{"formula": "Bi2Ga4S9", "sg": "P21/m", "xc": "r²SCAN+rVV10", "theoretical minimum direct band gap [eV]": 1.73}
{"formula": "CdOHF", "sg": "Pmn21", "xc": "HSE06+D3", "theoretical minimum direct band gap [eV]": 3.84, "theoretical band gap in the presence of spin-orbit coupling [eV]": 3.79, "crystallographic density Dx [g/cm^3]": 5.42, "decomposition energy (negative if stable) [meV/atom]": 9}
{"formula": "chalcopyrite SnCdAs2", "xc": "HSE06+D3", "theoretical minimum direct band gap [eV]": 0.43, "crystallographic density Dx [g/cm^3]": 5.83, "decomposition energy (negative if stable) [meV/atom]": -29, "experimental value": "band gap 0.26 eV, density 5.72 g/cm³ (chalcopyrite)"}
{"formula": "Tl2Ba5I2", "sg": "Cmce", "xc": "HSE06", "theoretical minimum direct band gap [eV]": 0.25}
{"formula": "Sc2O5Se", "sg": "P21/c", "xc": "HSE06", "theoretical minimum direct band gap [eV]": 5.88, "theoretical band gap in the presence of spin-orbit coupling [eV]": 5.82}
{"formula": "monoclinic TaRbO3", "xc": "HSE06", "theoretical minimum direct band gap [eV]": 5.28, "crystallographic density Dx [g/cm^3]": 6.24, "decomposition energy (negative if stable) [meV/atom]": -21}
{"formula": "InAsO3", "sg": "R3m", "xc": "HSE06", "theoretical minimum direct band gap [eV]": 4.97}
{"formula": "chalcopyrite AlCuSe2", "sg": "I-42d", "xc": "r2SCAN", "theoretical minimum direct band gap [eV]": 1.51, "experimental value": "band gap 2.71 eV (chalcopyrite)"}
{"formula": "ZnCu2GeTe2S2", "sg": "Fmm2", "xc": "HSE06+D3", "theoretical minimum direct band gap [eV]": 0.57, "theoretical band gap in the presence of spin-orbit coupling [eV]": 0.55, "crystallographic density Dx [g/cm^3]": 5.55, "decomposition energy (negative if stable) [meV/atom]": 70}
{"formula": "N-Nb2O5", "sg": "C2/m", "xc": "HSE06", "theoretical minimum direct band gap [eV]": 3.48, "theoretical band gap in the presence of spin-orbit coupling [eV]": 3.04, "experimental value": "Nb2O5 (orthorhombic T-phase, Pbam): band gap 3.42 eV (powder, UV-vis spectroscopy); Nb2O5 (phase not stated): band gap 3.49 eV"}
{"formula": "In5SnSb3Te", "sg": "P1", "xc": "HSE06", "theoretical minimum direct band gap [eV]": 0.31}
{"formula": "Sn2Ge3Te5", "sg": "R3m", "xc": "HSE06", "theoretical minimum direct band gap [eV]": 0.55}